In2N9Ti8 (R-3m, rhombohedral) / DFT-r2SCAN / atomic volume 11 Å³/atom
MgS2Tl2 (C2/c, monoclinic), nonmagnetic calculation / r2SCAN+rVV10 / atomic volume 26 Å³/atom
ordered Hf0.5Zr1.5Pd (P4mm, tetragonal) / DFT-r2SCAN / atomic volume 20 Å³/atom
BaSb2Te4 (C2/m) / r2SCAN+rVV10 / atomic volume 38 Å³/atom
AgAlGeS4 (P1, triclinic) / DFT-HSE06 / atomic volume 24 Å³/atom
Co4Ni16OsPt19 (I4/m, tetragonal) / DFT-r2SCAN / atomic volume 13 Å³/atom
Ca3Co8Ge8K2 (I4/mmm, tetragonal) / r2SCAN+rVV10 / atomic volume 19 Å³/atom
Cd2Cu4Ga4NaZn (P4/mbm, tetragonal) / DFT-r2SCAN / atomic volume 16 Å³/atom
Al15BCo15Ru (Pc, monoclinic) / DFT-r2SCAN / atomic volume 11 Å³/atom
Br4PbRb2 (Pbam, orthorhombic) / r2SCAN+rVV10 / atomic volume 38 Å³/atom
WAs2O7 (P1) / r2SCAN+U / atomic volume 14 Å³/atom
Ni13OsZn6Ga4 (P1) / DFT-r2SCAN / atomic volume 12 Å³/atom
Ta (P2/m) / DFT-r2SCAN / atomic volume 18 Å³/atom [measured: Ta (P-421m): volume = 18.44 Å³/atom (295 K, diffraction)]
Pd16AlBi7 (P4/mmm) / DFT-r2SCAN / atomic volume 18 Å³/atom
ordered Sr0.5Ca0.5Te0.5Se0.5 (P63mc, hexagonal) / r2SCAN+rVV10 / atomic volume 31 Å³/atom
BInPd6Sn (F-43m, cubic) / DFT-r2SCAN / atomic volume 15 Å³/atom